Calculated properties

Calculations on ordered In0.75Ga0.25N (Pm) with PBEsol (remark: doubtful: it relaxed to a cell whose proportions differ from the given one's by over 8%) yield an average volume per atom of 14 Å³/atom.

With PBE, we obtain for HfZrN2 (P-3m1) (P-3m1 order with 38% unlike pairs) an average volume per atom of 12 Å³/atom.

With LDA, we obtain for ordered Ga0.75Al0.25As (Pm) an average volume per atom of 22 Å³/atom.

Calculations on CSi2 (P-3m1) (-0.75% uniaxial strain along [11-20]) with PBEsol yield an average volume per atom of 13 Å³/atom.

Calculations on ordered ZnSe0.5Te0.5 (P3m1) with PBEsol yield an average volume per atom of 25 Å³/atom.

Calculations on Mg3S2Se (I-4m2) with PET-MAD-S 1.6 (machine-learned potential) yield an average volume per atom of 24 Å³/atom.

With Tersoff (force field), we obtain for bromellite (beryllia) (+3% uniaxial strain along [11-20]) an average volume per atom of 8 Å³/atom. When unstrained BeO (P63mc) is measured, the volume is 6.90 Å³/atom (diffraction).

With PBE, we obtain for TiMo2Co2Si3 (Cmcm) (at 4 GPa) an average volume per atom of 13 Å³/atom.

With PET-OMat-S (machine-learned potential), we obtain for Pb2CuHgO4 (P4/mmm) an average volume per atom of 17 Å³/atom.

With PET-OMAD-S+D3(BJ) (machine-learned potential), we obtain for In2AlGaO6 (R3) (+1.6% biaxial strain in the (0001) plane) an average volume per atom of 11 Å³/atom.

Calculations on EuSrNb2O7 (Cmc21) with PBE+U yield an average volume per atom of 14 Å³/atom.

With SevenNet-0 (machine-learned potential), we obtain for Ba2TaSnO6 (P4/mmm) an average volume per atom of 15 Å³/atom.

With r²SCAN, we obtain for FeB-type titanium monosilicide (-0.5% uniaxial strain along [010]) an average volume per atom of 15 Å³/atom.

With PET-MAD-S 1.6 (machine-learned potential), we obtain for Re2Cr (P-3m1) (-2.4% biaxial strain in the (10-10) plane) an average volume per atom of 13 Å³/atom.

Calculations on Ta3NbC4 (Pmmm) with vdW-DF-cx yield an average volume per atom of 11 Å³/atom.

With PBEsol, we obtain for Pd5GaAs (P4/mmm) (+0.5% uniaxial strain along [110]) an average volume per atom of 15 Å³/atom.

Calculations on cubic perovskite CsCdF3 (Pm-3m) (-1% biaxial strain in the (001) plane) with r²SCAN yield an average volume per atom of 18 Å³/atom.

With PET-OMat-S (machine-learned potential), we obtain for MnNiTe2 (R-3m) an average volume per atom of 21 Å³/atom.

With PBE+U, we obtain for CuVTiO4 (C2/m) an average volume per atom of 11 Å³/atom.

With MACE-MPA-0+D3(BJ) (machine-learned potential), we obtain for NaBiZr2O6 (R3) (+2% biaxial strain in the (10-10) plane) an average volume per atom of 14 Å³/atom.

With PBEsol, we obtain for chalcopyrite silver indium diselenide (I-42d) an average volume per atom of 27 Å³/atom. In the lab, it shows a volume of 27.00 Å³/atom (diffraction).

With PBE, we obtain for SrNaIn2 (Fm-3m) (-2.4% uniaxial strain along [110]) an average volume per atom of 30 Å³/atom.

With MACE-MPA-0 (machine-learned potential), we obtain for La2GaAlO6 (P4/mmm) an average volume per atom of 12 Å³/atom.

With LDA, we obtain for Cd5S4Te (R-3m) an average volume per atom of 21 Å³/atom.